{"formula": "Pd5Zn2In", "sg": "I4/mmm", "xc": "DFT (r2SCAN)", "cell volume per atom [Å³/atom]": 14.9}
{"formula": "CoRu3Ir12", "sg": "P4/mmm", "xc": "DFT (r2SCAN)", "cell volume per atom [Å³/atom]": 13.9}
{"formula": "Zr2Pd3Pt3", "sg": "Pmmm", "xc": "DFT (r2SCAN)", "cell volume per atom [Å³/atom]": 16.1}
{"formula": "Cu3O2(SO4)", "sg": "P2_1", "xc": "DFT (r2SCAN)", "cell volume per atom [Å³/atom]": 11.1}
{"formula": "Co2FePdSe6", "sg": "R3", "xc": "DFT (r2SCAN)", "cell volume per atom [Å³/atom]": 17.9}
{"formula": "orthoferrite SmFeO3", "sg": "Pnma", "observed": "volume 11.63 Å³/atom (diffraction)", "xc": "r2SCAN+U", "cell volume per atom [Å³/atom]": 11.7}
{"formula": "YGaF6", "sg": "C2/m", "xc": "r2SCAN+rVV10", "cell volume per atom [Å³/atom]": 12.5}
{"formula": "CaScHfIr2", "sg": "I-4m2", "xc": "DFT (r2SCAN)", "cell volume per atom [Å³/atom]": 21.7}